- NdGd(BO3)2 (No. 11): harmonic phonons (r2SCAN, with PBEsol's Born charges) softest optical mode frequency at the Γ point (r2SCAN, negative for an unstable mode) 44 cm-1, maximum Γ-point phonon frequency ω_max (r²SCAN, no non-analytic term correction) 1409 cm-1, r2SCAN frequency of the softest cell-doubling mode (imaginary shown as negative) 49 cm-1, most negative vibrational frequency with the r2SCAN meta-GGA (0 if all frequencies are real) 0 cm-1, highest lattice vibrational frequency from the r2SCAN meta-GGA 1417 cm-1, phonon DOS centroid (r2SCAN) 497 cm-1
- Li2CaF4 (No. 139): r2SCAN, harmonic softest optical mode frequency at the Γ point (r2SCAN, negative for an unstable mode) 113 cm-1, maximum Γ-point phonon frequency ω_max (r²SCAN, no non-analytic term correction) 553 cm-1, r2SCAN frequency of the softest cell-doubling mode (imaginary shown as negative) 43 cm-1, most negative vibrational frequency with the r2SCAN meta-GGA (0 if all frequencies are real) 0 cm-1, highest lattice vibrational frequency from the r2SCAN meta-GGA 674 cm-1, phonon DOS centroid (r2SCAN) 297 cm-1
- Ca2GeH2 (No. 139): r2SCAN+rVV10, harmonic softest optical mode frequency at the Γ point (r2SCAN, negative for an unstable mode) 124 cm-1, maximum Γ-point phonon frequency ω_max (r²SCAN, no non-analytic term correction) 1123 cm-1, r2SCAN frequency of the softest cell-doubling mode (imaginary shown as negative) -116 cm-1, most negative vibrational frequency with the r2SCAN meta-GGA (0 if all frequencies are real) -116 cm-1, highest lattice vibrational frequency from the r2SCAN meta-GGA 1181 cm-1
- molybdenum sulfide selenide (No. 156): r2SCAN+rVV10, harmonic softest optical mode frequency at the Γ point (r2SCAN, negative for an unstable mode) 147 cm-1, maximum Γ-point phonon frequency ω_max (r²SCAN, no non-analytic term correction) 384 cm-1, r2SCAN frequency of the softest cell-doubling mode (imaginary shown as negative) -239 cm-1, ω of the most imaginary phonon mode (vdW-corrected r2SCAN, negative, 0 if absent) -239 cm-1, highest lattice vibrational frequency from the r2SCAN meta-GGA 386 cm-1; vs measured: MoSeS (Janus 2H-type monolayer, P3m1): highest zone-centre phonon 441 cm⁻¹ (monolayer, 298 K, Raman)
- Rb4(N3)3I (No. 204): r2SCAN+rVV10, harmonic softest optical mode frequency at the Γ point (r2SCAN, negative for an unstable mode) 49 cm-1, maximum Γ-point phonon frequency ω_max (r²SCAN, no non-analytic term correction) 2101 cm-1, r2SCAN frequency of the softest cell-doubling mode (imaginary shown as negative) 38 cm-1, most negative vibrational frequency with the r2SCAN meta-GGA (0 if all frequencies are real) 0 cm-1, highest lattice vibrational frequency from the r2SCAN meta-GGA 2127 cm-1, phonon DOS centroid (r2SCAN) 419 cm-1
- Sc2Ta4O2Se11 (No. 2): r2SCAN+rVV10, harmonic softest optical mode frequency at the Γ point (r2SCAN, negative for an unstable mode) 21 cm-1, maximum Γ-point phonon frequency ω_max (r²SCAN, no non-analytic term correction) 852 cm-1, r2SCAN frequency of the softest cell-doubling mode (imaginary shown as negative) 12 cm-1, most negative vibrational frequency with the r2SCAN meta-GGA (0 if all frequencies are real) 0 cm-1, phonon cut-off frequency from r2SCAN including dispersion interactions 858 cm-1, phonon DOS centroid (r2SCAN) 180 cm-1
- Cu2OF2 (No. 15): harmonic phonons (r2SCAN, with PBEsol's Born charges) softest optical mode frequency at the Γ point (r2SCAN, negative for an unstable mode) 75 cm-1, maximum Γ-point phonon frequency ω_max (r²SCAN, no non-analytic term correction) 660 cm-1, r2SCAN frequency of the softest cell-doubling mode (imaginary shown as negative) 52 cm-1, most negative vibrational frequency with the r2SCAN meta-GGA (0 if all frequencies are real) 0 cm-1, highest lattice vibrational frequency from the r2SCAN meta-GGA 664 cm-1, phonon DOS centroid (r2SCAN) 294 cm-1
- Th3Pt3Sb4 (No. 220), element: Sb: r2SCAN, harmonic softest optical mode frequency at the Γ point (r2SCAN, negative for an unstable mode) 64 cm-1, maximum Γ-point phonon frequency ω_max (r²SCAN, no non-analytic term correction) 168 cm-1, r2SCAN frequency of the softest cell-doubling mode (imaginary shown as negative) 47 cm-1, most negative vibrational frequency with the r2SCAN meta-GGA (0 if all frequencies are real) 0 cm-1, highest lattice vibrational frequency from the r2SCAN meta-GGA 168 cm-1, phonon DOS centroid (r2SCAN) 108 cm-1
- ThAu2Al2 (No. 139), element: Au: r2SCAN, harmonic softest optical mode frequency at the Γ point (r2SCAN, negative for an unstable mode) 59 cm-1, maximum Γ-point phonon frequency ω_max (r²SCAN, no non-analytic term correction) 300 cm-1, r2SCAN frequency of the softest cell-doubling mode (imaginary shown as negative) 48 cm-1, most negative vibrational frequency with the r2SCAN meta-GGA (0 if all frequencies are real) 0 cm-1, highest lattice vibrational frequency from the r2SCAN meta-GGA 316 cm-1, phonon DOS centroid (r2SCAN) 157 cm-1
- Pd2CuZn (No. 225), element: Cu: r2SCAN, harmonic softest optical mode frequency at the Γ point (r2SCAN, negative for an unstable mode) 158 cm-1, maximum Γ-point phonon frequency ω_max (r²SCAN, no non-analytic term correction) 210 cm-1, r2SCAN frequency of the softest cell-doubling mode (imaginary shown as negative) 64 cm-1, most negative vibrational frequency with the r2SCAN meta-GGA (0 if all frequencies are real) 0 cm-1, highest lattice vibrational frequency from the r2SCAN meta-GGA 233 cm-1, phonon DOS centroid (r2SCAN) 154 cm-1
- Sc2MoC2N (No. 194), at: M: r2SCAN, harmonic softest optical mode frequency at the Γ point (r2SCAN, negative for an unstable mode) 92 cm-1, maximum Γ-point phonon frequency ω_max (r²SCAN, no non-analytic term correction) 660 cm-1, r2SCAN frequency of the softest cell-doubling mode (imaginary shown as negative) -81 cm-1, most negative vibrational frequency with the r2SCAN meta-GGA (0 if all frequencies are real) -81 cm-1, highest lattice vibrational frequency from the r2SCAN meta-GGA 670 cm-1, lowest phonon frequency at the M point (r2SCAN, negative if imaginary) -81 cm-1
- Zn2GeSiN4 (No. 7), element: Ge: r2SCAN+rVV10, harmonic softest optical mode frequency at the Γ point (r2SCAN, negative for an unstable mode) 136 cm-1, maximum Γ-point phonon frequency ω_max (r²SCAN, no non-analytic term correction) 886 cm-1, r2SCAN frequency of the softest cell-doubling mode (imaginary shown as negative) 107 cm-1, most negative vibrational frequency with the r2SCAN meta-GGA (0 if all frequencies are real) 0 cm-1, highest lattice vibrational frequency from the r2SCAN meta-GGA 948 cm-1, phonon DOS centroid (r2SCAN) 461 cm-1